trigonal La3PSe2 [P-3m1, trigonal] / r2SCAN+rVV10 / field gradient Vzz (P) 0.49 ×10²¹ V/m² / field gradient's asymmetry (P) 0.00 / field gradient Vzz (Se) -0.24 ×10²¹ V/m² / field gradient's asymmetry (Se) 0.00
vacancy-ordered double perovskite cesium hexachlorotungstate(IV) [Fm-3m, cubic] / r2SCAN+U+rVV10 / field gradient Vzz (Cs) 1.10 ×10²¹ V/m² / field gradient's asymmetry (Cs) 0.00 / quadrupole coupling size (Cs) 0.091 MHz / highest NQR line (Cs) 0.020 MHz / field gradient Vzz (W) 31.0 ×10²¹ V/m² / field gradient's asymmetry (W) 0.00
Au4GaAl [P21/c] / r2SCAN / field gradient Vzz (Ga) -9.46 ×10²¹ V/m² / field gradient's asymmetry (Ga) 0.68 / quadrupole coupling size (Ga) 39.1 MHz / highest NQR line (Ga) 21.0 MHz / field gradient Vzz (Al) 2.71 ×10²¹ V/m² / field gradient's asymmetry (Al) 0.79
PdTeS [C2/m] / r2SCAN / field gradient Vzz (Te) -7.04 ×10²¹ V/m² / field gradient's asymmetry (Te) 0.90 / field gradient Vzz (S) 18.5 ×10²¹ V/m² / field gradient's asymmetry (S) 0.23 / quadrupole coupling size (S) 31.0 MHz / highest NQR line (S) 15.7 MHz
tetragonal Zn2RhO4 [P4122, tetragonal] / r2SCAN / field gradient Vzz (Rh) -14.2 ×10²¹ V/m² / field gradient's asymmetry (Rh) 0.12
Hf6GeSb2 [P-62m] / r2SCAN / field gradient Vzz (Ge) -8.02 ×10²¹ V/m² / field gradient's asymmetry (Ge) 0.00 / quadrupole coupling size (Ge) 38.0 MHz / highest NQR line (Ge) 6.34 MHz / field gradient Vzz (Sb) 2.25 ×10²¹ V/m² / field gradient's asymmetry (Sb) 0.00
monoclinic Y6Si2AsS3 [C2/m, monoclinic] / r2SCAN / field gradient Vzz (Si) -0.13 ×10²¹ V/m² / field gradient's asymmetry (Si) 0.83 / field gradient Vzz (As) 1.89 ×10²¹ V/m² / field gradient's asymmetry (As) 0.26 / quadrupole coupling size (As) 14.2 MHz / highest NQR line (As) 7.17 MHz
hexagonal BiNi2Te2 [P63/mmc, hexagonal] / r2SCAN+rVV10 / field gradient Vzz (Bi) 39.4 ×10²¹ V/m² / field gradient's asymmetry (Bi) 0.00 / quadrupole coupling size (Bi) 402 MHz / highest NQR line (Bi) 67.0 MHz / field gradient Vzz (Te) 0.04 ×10²¹ V/m² / field gradient's asymmetry (Te) 0.00
PtCu5Al2 [Pbam] / r2SCAN / field gradient Vzz (Al) 0.98 ×10²¹ V/m² / field gradient's asymmetry (Al) 0.44 / quadrupole coupling size (Al) 3.49 MHz / highest NQR line (Al) 1.01 MHz
CaCO3 [Pnma] / r2SCAN / field gradient Vzz (Ca) 2.81 ×10²¹ V/m² / field gradient's asymmetry (Ca) 0.67 / quadrupole coupling size (Ca) 2.77 MHz / highest NQR line (Ca) 0.565 MHz / field gradient Vzz (C) 3.24 ×10²¹ V/m² / field gradient's asymmetry (C) 0.08; vs experimental value: quadrupole coupling = 0.25 MHz (for Ca, give or take 0.05, for ⁴³Ca, by solid-state nuclear magnetic resonance, on powdered pearl and coral)
monoclinic Pa2VF11 [C2/c, monoclinic] / r2SCAN / field gradient Vzz (V) -2.46 ×10²¹ V/m² / field gradient's asymmetry (V) 0.13 / quadrupole coupling size (V) 3.10 MHz / highest NQR line (V) 0.663 MHz
tetragonal CrRhTaO6 [P42nm, tetragonal] / r2SCAN+U / field gradient Vzz (Cr) 1.41 ×10²¹ V/m² / field gradient's asymmetry (Cr) 0.52 / quadrupole coupling size (Cr) 5.13 MHz / highest NQR line (Cr) 2.68 MHz / field gradient Vzz (Rh) -8.14 ×10²¹ V/m² / field gradient's asymmetry (Rh) 0.07
monoclinic Ca2RhCu [P21/m, monoclinic] / r2SCAN / field gradient Vzz (Rh) 4.13 ×10²¹ V/m² / field gradient's asymmetry (Rh) 0.20 / field gradient Vzz (Cu) -3.95 ×10²¹ V/m² / field gradient's asymmetry (Cu) 0.65 / quadrupole coupling size (Cu) 21.0 MHz / highest NQR line (Cu) 11.2 MHz
monoclinic NiRh6Pd [C2/m, monoclinic] / r2SCAN / field gradient Vzz (Ni) -0.89 ×10²¹ V/m² / field gradient's asymmetry (Ni) 0.09 / quadrupole coupling size (Ni) 3.47 MHz / highest NQR line (Ni) 1.74 MHz / field gradient Vzz (Pd) -0.47 ×10²¹ V/m² / field gradient's asymmetry (Pd) 0.69
Pt2InGe2 [C2/m] / r2SCAN / field gradient Vzz (In) -23.3 ×10²¹ V/m² / field gradient's asymmetry (In) 0.75 / quadrupole coupling size (In) 434 MHz / highest NQR line (In) 68.9 MHz / field gradient Vzz (Ge) 5.95 ×10²¹ V/m² / field gradient's asymmetry (Ge) 0.65
monoclinic Hf2CuGe2 [C2/m, monoclinic] / r2SCAN / field gradient Vzz (Cu) -1.84 ×10²¹ V/m² / field gradient's asymmetry (Cu) 0.73 / quadrupole coupling size (Cu) 9.80 MHz / highest NQR line (Cu) 5.32 MHz
hexagonal SbTeCl [P63mc, hexagonal] / r2SCAN+rVV10 / field gradient Vzz (Sb) -2.13 ×10²¹ V/m² / field gradient's asymmetry (Sb) 0.00 / quadrupole coupling size (Sb) 28.0 MHz / highest NQR line (Sb) 8.40 MHz / field gradient Vzz (Te) -6.32 ×10²¹ V/m² / field gradient's asymmetry (Te) 0.00
orthorhombic Sc3IrZn2 [Cmmm, orthorhombic] / r2SCAN / field gradient Vzz (Zn) -0.84 ×10²¹ V/m² / field gradient's asymmetry (Zn) 0.25 / quadrupole coupling size (Zn) 2.48 MHz / highest NQR line (Zn) 0.736 MHz
monoclinic YAlTe2 [Pm, monoclinic] / r2SCAN+rVV10 / field gradient Vzz (Y) 2.44 ×10²¹ V/m² / field gradient's asymmetry (Y) 0.84 / field gradient Vzz (Al) -3.16 ×10²¹ V/m² / field gradient's asymmetry (Al) 0.40 / quadrupole coupling size (Al) 11.2 MHz / highest NQR line (Al) 3.26 MHz
monoclinic BaPd2SnBi [P21/m, monoclinic] / r2SCAN+rVV10 / field gradient Vzz (Bi) -51.3 ×10²¹ V/m² / field gradient's asymmetry (Bi) 0.26 / quadrupole coupling size (Bi) 523 MHz / highest NQR line (Bi) 86.8 MHz
RbBaUO4 [I4mm] / r2SCAN+U / field gradient Vzz (Rb) -2.68 ×10²¹ V/m² / field gradient's asymmetry (Rb) 0.00 / quadrupole coupling size (Rb) 8.66 MHz / highest NQR line (Rb) 4.33 MHz / field gradient Vzz (Ba) -9.46 ×10²¹ V/m² / field gradient's asymmetry (Ba) 0.00
rhombohedral AgInF6 [R-3, rhombohedral] / r2SCAN / field gradient Vzz (F) 15.7 ×10²¹ V/m² / field gradient's asymmetry (F) 0.38
orthorhombic Sc3RuPd2Ge3 [Amm2, orthorhombic] / r2SCAN / field gradient Vzz (Ru) -2.99 ×10²¹ V/m² / field gradient's asymmetry (Ru) 0.90 / quadrupole coupling size (Ru) 33.3 MHz / highest NQR line (Ru) 8.96 MHz / field gradient Vzz (Pd) 3.74 ×10²¹ V/m² / field gradient's asymmetry (Pd) 0.84
monoclinic VMo4 [C2/m, monoclinic] / r2SCAN / field gradient Vzz (V) -0.41 ×10²¹ V/m² / field gradient's asymmetry (V) 0.33 / quadrupole coupling size (V) 0.511 MHz / highest NQR line (V) 0.108 MHz
Ba2Pt6SiSb [C2/m] / r2SCAN / field gradient Vzz (Ba) 4.81 ×10²¹ V/m² / field gradient's asymmetry (Ba) 0.78 / quadrupole coupling size (Ba) 27.5 MHz / highest NQR line (Ba) 15.0 MHz / field gradient Vzz (Si) -3.29 ×10²¹ V/m² / field gradient's asymmetry (Si) 0.30
Li3YSc2Te6 [C2/m] / r2SCAN+rVV10 / field gradient Vzz (Y) -0.28 ×10²¹ V/m² / field gradient's asymmetry (Y) 0.94 / field gradient Vzz (Sc) -0.48 ×10²¹ V/m² / field gradient's asymmetry (Sc) 0.15 / quadrupole coupling size (Sc) 2.58 MHz / highest NQR line (Sc) 0.552 MHz
TiRh2Au [P4/mmm] / r2SCAN / field gradient Vzz (Ti) -0.86 ×10²¹ V/m² / field gradient's asymmetry (Ti) 0.00 / quadrupole coupling size (Ti) 5.13 MHz / highest NQR line (Ti) 1.10 MHz / field gradient Vzz (Rh) -4.45 ×10²¹ V/m² / field gradient's asymmetry (Rh) 0.29
monoclinic LaGaSn [Cc, monoclinic] / r2SCAN / field gradient Vzz (La) -1.88 ×10²¹ V/m² / field gradient's asymmetry (La) 0.64 / quadrupole coupling size (La) 9.38 MHz / highest NQR line (La) 1.92 MHz / field gradient Vzz (Ga) -1.30 ×10²¹ V/m² / field gradient's asymmetry (Ga) 0.74
tetragonal Ba2Pt4AgGe3 [P-4m2, tetragonal] / r2SCAN / field gradient Vzz (Ba) -2.73 ×10²¹ V/m² / field gradient's asymmetry (Ba) 0.36 / quadrupole coupling size (Ba) 15.6 MHz / highest NQR line (Ba) 7.96 MHz / field gradient Vzz (Ag) 4.36 ×10²¹ V/m² / field gradient's asymmetry (Ag) 0.00
orthorhombic HfTiP [Pnma, orthorhombic] / r2SCAN / field gradient Vzz (Hf) -3.55 ×10²¹ V/m² / field gradient's asymmetry (Hf) 0.94 / quadrupole coupling size (Hf) 289 MHz / highest NQR line (Hf) 56.0 MHz / field gradient Vzz (Ti) -1.30 ×10²¹ V/m² / field gradient's asymmetry (Ti) 0.12
triclinic AuTeCl7 [P-1, triclinic] / r2SCAN+rVV10 / field gradient Vzz (Te) -28.9 ×10²¹ V/m² / field gradient's asymmetry (Te) 0.10
tetragonal TaCrNi14 [P4/mmm, tetragonal] / r2SCAN / field gradient Vzz (Ta) -4.18 ×10²¹ V/m² / field gradient's asymmetry (Ta) 0.00 / quadrupole coupling size (Ta) 320 MHz / highest NQR line (Ta) 68.7 MHz / field gradient Vzz (Cr) 1.56 ×10²¹ V/m² / field gradient's asymmetry (Cr) 0.00